Computed values

compound, space group, case, measured, functional, remark, atomic volume [Å^3/atom]
Au3La, No. 123, -, -, r2SCAN meta-GGA, -, 22.6
Ba2HfO6Pb, No. 123, [100] axis strained uniaxially by +1.5%, -, DFT (PBE), -, 15.7
Al2NP, No. 160, -, -, PET-MAD-S 1.6 (machine-learned potential), -, 14.9
MoTaS2Se2, P3m1, -, -, PBE+D3(BJ), -, 19.3
Mg14NaV, No. 187, biaxially strained by -0.8% in the (0001) plane, -, DFT (PBEsol), -, 22.0
In8PAs7, I-42m, at 0.5 GPa, -, GFN1-xTB (tight binding), -, 27.6
Na3LiZn2S4, Imm2, at 5 GPa, -, SevenNet-0 (machine-learned potential), -, 17.8
HfW2Mo3N6, P-3m1, at 2 GPa, -, DFT (PBEsol), -, 10.1
S3SeZn4, No. 215, at p = 5 GPa, -, PBE+U, -, 19.8
Al8As10GaIn, No. 8, biaxially strained by +1% in the (100) plane, -, PET-OMat-S (machine-learned potential), -, 24.5
GaInAsSb, R3m, -, -, PET-OMAD-S (machine-learned potential), -, 28.4
Cd5S3Se2, No. 160, -, -, Stillinger-Weber (force field), -, 25.9
Ag2Al2Cu, No. 71, biaxially strained by -1% in the (001) plane, -, DFT (PBE), -, 15.7
PdIr3Ge4, Pm, -, -, DFT (PBE), -, 16.1
Mg4Pb4S7Se, No. 8, -, -, PET-OMat-S (machine-learned potential), -, 28.2
Cu3Au-type Pt3Ti, -, biaxially strained by +1% in the (110) plane, unstrained Pt3Ti (Pm-3m): volume 14.80 Å³/atom (diffraction), PET-OMat-S (machine-learned potential), -, 15.5
Cd2Hg2S3Te, P3m1, -, -, Stillinger-Weber (force field), -, 27.0
GeO8SiZn4, No. 82, -, -, r2SCAN meta-GGA, -, 11.7
AlGaO6Sc2, No. 8, [010] axis strained uniaxially by -3%, -, DFT (PBEsol), -, 10.7
B4FeNiW4, No. 12, -, -, revPBE, -, 10.5
layered alpha-lithium aluminate, -, biaxially strained by +1.5% in the (0001) plane, "unstrained LiAlO2 (P41212): volume 10.43 Å³/atom (345 K, diffraction)", DFT (PBEsol), -, 8.3
SiGe5C2, P3m1, -, -, optB88-vdW, -, 19.3
Ba4CaO5, I4/mmm, -1.6% biaxial strain in the (100) plane, -, PET-OMat-S+D3(BJ) (machine-learned potential), -, 19.9
NiSi (nickel monosilicide), No. 123, -, NiSi (Pnma): volume 12.09 Å³/atom (diffraction), DFT (PBEsol), -, 11.1
Pd3Nb2Te8, Pbam, -, -, DFT (PBE), -, 28.9
AsNb2O10Sb, No. 6, biaxially strained by +2.4% in the (001) plane, -, r2SCAN meta-GGA, -, 13.4
AlB3N4, No. 44, at p = 1 GPa, -, GFN1-xTB (tight binding), -, 10.7
HfSiO4, P63mc, -, HfSiO4 (I41/amd): volume 10.73 Å³/atom (diffraction), DFT (PBEsol), -, 23.4
N2O3Rb2SSe2, No. 6, biaxially strained by +0.8% in the (001) plane, -, DFT (PBEsol), -, 24.1
Ag2Na2Cl3Br, Pmm2, +2.4% biaxial strain in the (001) plane, -, DFT (PBE), -, 24.1
BaF4Sr, No. 123, -, -, PBE+D3(BJ), -, 18.6
CeFe4La, No. 216, -, -, DFT (PBEsol), doubtful, 15.3